Computed values

[OFR2] Ca2LaTaO6 in R-3, at 20 GPa: calculated smallest direct gap = 3.978 eV
[r²SCAN] InGaP2 in Cm: calculated smallest direct gap = 1.356 eV [observed: InGaP2 (alloy, F-43m): band gap = 1.9 eV (295 K)]
[HSE06] CaCu2O4 in Pmna: calculated smallest direct gap = 2.583 eV
[HSE06] wurtzite ZnTe, biaxially strained by +2.4% in the (10-10) plane: calculated smallest direct gap = 1.949 eV [observed: ZnTe (P63mc): band gap = 2.3 eV (nanostructure, micro-photoluminescence of single nanowires at room temperature)]
[vdW-DF] CsAuS2 in P4/mbm, in the RbAuS2 lattice: calculated smallest direct gap = 1.457 eV
[HSE06] ScInAl2N4 in P2/m, at p = 6 GPa: calculated smallest direct gap = 3.173 eV
[LDA] ordered AlP0.5Sb0.5 in R3m, at p = 2 GPa: calculated smallest direct gap = 0.513 eV
[M08-SO] ScIn3S6 in R3: calculated smallest direct gap = 4.466 eV
[HSE06] HgCN2 in R-3m, in the CdCN2 lattice: calculated smallest direct gap = 2.407 eV
[HSE06] delafossite AgAlO2 in R-3m: calculated smallest direct gap = 4.188 eV
[DD-r²SCANH] thortveitite (Sc2Si2O7) in C2/m, biaxially strained by +1.2% in the (001) plane: calculated smallest direct gap = 8.226 eV
[HSE06] rutile SnO2: calculated smallest direct gap = 2.796 eV [observed: band gap = 3.5 eV (approximate)]
[HSEsol] BeZn2Te3 in P3m1, at p = 0.5 GPa: calculated smallest direct gap = 2.786 eV
[B1WC] Rb2CdGeSe4 in I-42m, on the lattice of K2CdGeSe4: calculated smallest direct gap = 2.997 eV
[PBEsol+SOC] In2GaAlN4 in Pm: calculated smallest direct gap = 0.546 eV
[LDA (VWN)] Zn3Se2Te in C222 (remark: doubtful: the gap is so narrow that the bands may be crossed or inverted): calculated smallest direct gap = 0.049 eV
[LDA] ordered In0.8Ga0.2P in I-4, uniaxially strained by -3% along [100]: calculated smallest direct gap = 0.613 eV [observed: unstrained In0.8Ga0.2P (alloy, F-43m): band gap = 1.54 eV (single crystal, 300 K, direct, absorption)]
[HSE06] Sc2S2Te in Immm, biaxially strained by +1.5% in the (100) plane: calculated smallest direct gap = 2.180 eV
[B1WC] In5GaP4Sb2 in C222, uniaxially strained by +0.5% along [010]: calculated smallest direct gap = 0.576 eV
[B1WC] NaBaScWO6 in F-43m: calculated smallest direct gap = 3.613 eV
[HSE06] NbRu2Al in Fm-3m, uniaxially strained by +1% along [111] (remark: doubtful): calculated smallest direct gap = 0.529 eV
[HSE06] CdCN2 in I-42d: calculated smallest direct gap = 4.106 eV, hole mass (harmonic mean over directions) = 1.621 m_e
[r²SCAN0] SrLu2S2H4 in I4/mmm, -0.5% uniaxial strain along [100]: calculated smallest direct gap = 3.666 eV
[r²SCANh] SiSSe in Cmmm, at p = 4 GPa: calculated smallest direct gap = 2.648 eV